Simulation summary

## 2H-SnS2, 2D sheet, 1-layer-thick film
PBE+D3 results
cleaving energy: 0.3 J/m²

## FePtSi2 (P21), (001) surface, 4.7 Å film
HSE06 results
remark: doubtful: the step to a band edge, which was taken from another method's bands, may not hold here
calculated minimum direct energy gap: 0.618 eV

## cubic CuAl2O4 (Fd-3m)
PBEsol results
magnetic moment per atom: 0.1 Bohr magnetons per atom

## triclinic Al2GaPAs2 (P1)
PBEsol results
formation energy: -0.4 eV atom⁻¹

## WMo2Ge4Si2 (C2/m), (001) surface, 12.5 Å film
PBE results
mean density of states in a window of roughly ±0.2 eV centred on EF: 0.473 states/eV per atom

## orthorhombic WMoSe4 (Pmma), 2D sheet, 1-layer-thick film
LDA results
remark: doubtful: it includes the strain energy of another functional's geometry
formation energy: -0.6 eV atom⁻¹

## B2 CoGa(110) surface (Pm-3m), 8.1 Å thick layer
PBE results
E_surf: 1.4 J/m²

## monoclinic Sr2CN2Cl2 (C2/m), sulfur at the nitrogen position, 12.5% S-doped
PBE0@PBE results
calculated energy of the lowest unoccupied state relative to the highest occupied state: 2.798 eV
net magnetic moment of the simulation cell (spin only): 1 μ_B
largest on-site spin moment: 0.130 μ_B

## rhombohedral GaAlN2(11-20) surface (R3m), 7.8 Å thick layer
PBEsol results
E_vac − E_CBM: 3.8 eV

## monoclinic TaSnSe4 (P2/m), 2D sheet, 1-layer-thick film
LDA results
mean density of states in a window of roughly ±0.2 eV centred on EF: 0.445 states/eV per atom

## Pd2Si (P-62m)
PBEsol results
atomic volume: 14 Å³ per atom
lab value: volume = 13.94 Å³/atom (diffraction)

## hexagonal CoNiP
LDA results
remark: doubtful
mean density of states in a window of roughly ±0.4 eV centred on EF: 0.585 states/eV per atom

## InSbSe3, neutral In vacancy in a sheet, 35-atom cell
r2SCAN results
vertical distance between the top and bottom atoms: 6.785 angstrom
average outward displacement of the defect's nearest neighbors: -0.104 angstrom
greatest distance moved by any host atom: 0.479 angstrom

## trigonal GaAlNP(11-20) surface (P3m1), 5.2 Å thick layer
PBEsol results
E_surf: 0.7 J/m²

## orthorhombic LiBiSeTe (Pmn2_1)
rev-vdW-DF2 results
calculated minimum direct energy gap: 1.066 eV

## rhombohedral Hf2Ti2NbN5 (R3m)
PET-OMat-S (machine-learned potential) results
C44: 173.9 GPa
νH: 0.272